Computed values

IrSn₂ (space group Fm3̄m, no. 225)
functional: vdW-DF-cx
remark: without LO-TO splitting
ω_max(Γ): 151 1/cm

Ti₂AgAl₃ (space group Cmmm, no. 65)
functional: LDA
N(E) within ~0.2 eV of E_F: 0.532 states/eV per atom

cesium hydrosulfide (space group P2₁/m, no. 11)
functional: rSCAN
theoretical band gap E_g: 3.52 eV

Pd₇Li (space group Fm3̄m, no. 225)
functional: PBEsol
mean atomic volume: 14.2 Å³/atom

Be₂Mg₂Se₃Te (space group R3m, no. 160)
functional: DD-RSH-CAM
theoretical band gap E_g: 2.65 eV

3R-copper indium oxide, +2.4% shear strain between [11-20] and [1-100]
functional: HISS
remark: without LO-TO splitting
ω_max(Γ): 705 1/cm
measured: unstrained CuInO2 (3-layer polytype, R-3m): highest zone-centre phonon = 678 cm⁻¹ (powder, Raman)

Sc2ZrN2 (space group R-3m)
functional: rVV10
B_0: 134 GPa

CuAl₅ (space group P3̄m1, no. 164)
functional: HSE12s
N(E) within ~0.2 eV of E_F: 0.348 states/eV per atom

TiNbSe₄ (space group P3̄m1, no. 164)
functional: HSE06+D3(BJ)
mean atomic volume: 20.0 Å³/atom

Rb₂AuCuSe₂ (space group C2/m, no. 12), +2% uniaxial strain along [100], other dimensions held
functional: PBEsol
minimum optical phonon frequency ω_min at the Γ point (imaginary modes negative): 26.91 1/cm
orientationally averaged electronic relative permittivity ε_r,∞: 5.054
directionally averaged long-wavelength refractive index: 2.248

CaRuPb₂O₆ (space group R3̄, no. 148)
functional: PBEsol+DMFT
highest long-lived on-site d-electron moment in the paramagnetic (PM) phase: 1.268 μB
maximum equal-time d-shell moment: 2.039 μB

PtS₂Cl₆ (space group P1̄, no. 2), at 8 GPa
functional: N12
theoretical smallest direct gap: 1.640 eV

Cu₃Ni (space group Pm3̄m, no. 221), on the lattice of Cu3Al
functional: rMS-RPBEl
N(E) within ~0.2 eV of E_F: 0.642 states/eV per atom
Fermi velocity averaged over the Fermi surface: 3.708 10⁵ m/s
maximum atom-resolved spin moment: 0.000 μB

Hf₂Ge (space group I4/mcm, no. 140)
functional: PBEsol
resistivity ρ at 300 K: 21.8 micro-ohm cm
measured: resistivity = 40 μΩ cm (polycrystal, 293 K, four-probe)

TaMnRh2 (space group P4/mmm)
functional: WC
N(E) within ~0.4 eV of E_F: 0.826 states/eV per atom
spin polarization ratio near the Fermi energy: -21.60 %
maximum atom-resolved spin moment: 2.296 μB

ZrHf2B6 (space group P6/mmm)
functional: r2SCAN+D3(BJ)-ATM
mean atomic volume: 9.9 Å³/atom